Computed values

When the (100) facet of AgMg4Sr (space group Cmcm, No. 63) is calculated with r²SCAN, the E_surf is 0.68 J m-2.
We ran r²SCAN, from the Fermi surface on Al4NiEr (space group Cmcm, No. 63) and found that its mean plasma frequency is 4.45 eV.
When the (103) facet of Al3FeMn2 (space group P4/mmm, No. 123) is calculated with RPBE, the nitrogen adsorption energy calculated with the RPBE functional is -0.57 eV.
We ran HSE on GaSr2GeP (space group P21/m, No. 11) and found that its E_form is -0.80 eV/atom.
When the (100) facet of CuAu-ordered In0.5Ga0.5P (space group P-4m2, No. 115) is calculated with r²SCAN, the E_surf is 0.78 J m-2.
When Ag2GeO3 (space group P212121, No. 19) is calculated with r²SCAN (remark: with most of the surface rearranged), the elongation of the equilibrium crystal shape is 1.05, the flatness of the equilibrium crystal shape is 1.393, the surface area fraction of the dominant form on the equilibrium crystal shape is 50 %, the average surface energy of the equilibrium crystal shape is 0.66 J m-2, the E_form (5 nm NP) is -0.898 eV/atom and the sphericity of the equilibrium crystal shape is 0.89.
We ran r²SCAN+rVV10 on the (20-23) facet of SnPt2Y (space group P63/mmc, No. 194) and found that its E_surf is 1.63 J m-2.
When the (311) facet of double perovskite NbInBa2O6 is calculated with r²SCAN+rVV10, the E_surf is 1.48 J m-2.
When Ag16GaAl7B8O32 (space group I-4) is calculated with HSE, the E_form is -1.71 eV/atom.
We ran r²SCAN on AlRhTa (space group Pnma, No. 62) and found that its computed energy band gap is 0.00 eV.
When the (10-11) surface of La2Al17 (space group R-3m) is calculated with r²SCAN, the work function is 3.77 eV.
When NpCe3O8 (space group R-3m, No. 166) is calculated with GGA-PBEsol (remark: the magnetic order is undecided), the maximum local magnetic moment is 2.25 μ_B, the net magnetization is 0.22 T, the magnitude of the spin polarization at the Fermi level is 94 % and the lowest energy among non-FM spin configurations, referenced to FM is 3 meV per magnetic atom.
We ran r²SCAN on NiMo2WB3 (space group Cmcm, No. 63) and found that its ρ_calc is 10.80 g/cc, its formation energy with respect to competing phases is 1 meV atom⁻¹, its cohesive energy per atom is 6.56 eV/atom and its D(EF) is 0.33 per eV per atom.
When Ni8FeLaGe4 (space group I4/mcm, No. 140) is calculated with r²SCAN, the mean E_vac for a set of vacancies is 0.98 eV.
We ran r²SCAN on Ga3SiCN3 (space group Pm, No. 6) and found that its E_form is -0.44 eV/atom.
When HfW2O8 (space group P213) is calculated with r²SCAN, the ρ_calc is 5.80 g/cc, the formation energy with respect to competing phases is 40 meV atom⁻¹ and the cohesive energy per atom is 6.77 eV/atom.
When the (100) surface of Sr3Au4Al4 (space group Immm) is calculated with r²SCAN, the E_surf is 0.78 J m-2.
We ran the study of a defect (r²SCAN, along one configuration coordinate) on a manganese dopant on an aluminum site in Al2Cu2Se3S (space group C2, No. 5) and found that its full width at half maximum of the defect emission at 300 K is 0.15 eV.
We ran r²SCAN on an isolated Cu impurity in Co3Fe (space group Pm-3m, No. 221) and found that its Cu solution enthalpy is 0.32 eV, its solution energy of Cu referenced to its chemical potential at saturation is 0.32 eV, its Cu solute misfit volume ΔV is 0.5 Å^3 and its heat of solution at saturation minus that from the element is 0.00 eV.
We ran HSE on layered perovskite Ta2SrK2O7 and found that its computed smallest direct gap is 4.10 eV and its computed fundamental gap including spin–orbit effects is 3.61 eV. Measurements on Ta2SrK2O7 (I4/mmm) find an optical gap of 3.8 eV (roughly, at an unstated temperature, by diffuse reflectance, on a powder).
When Ti5Pt (space group Cmmm) is calculated with r²SCAN, the ρ_calc is 7.26 g/cc, the formation energy with respect to competing phases is 80 meV atom⁻¹, the cohesive energy per atom is 5.23 eV/atom and the D(EF) is 0.73 per eV per atom.
We ran RPA on RPBE's orbitals, for r²SCAN's lowest face on C11b MoSi2 and found that its surface energy γ (RPA) is 2.57 J m-2.
When CuAgI2 (space group I-42d, No. 122) is calculated with the study of doping limits (r²SCAN, against HSE06's band edges), the n-type dopability limit below the conduction-band minimum (CBM) is 1.71 eV, the p-type Fermi-level pinning energy above the valence-band maximum is -0.10 eV and the min(n-type doping limit below CBM, p-type doping limit above VBM) is -0.10 eV.
We ran r²SCAN on Al6Fe6Zr (space group Immm, No. 71) and found that its V/N is 13.7 Å3/atom.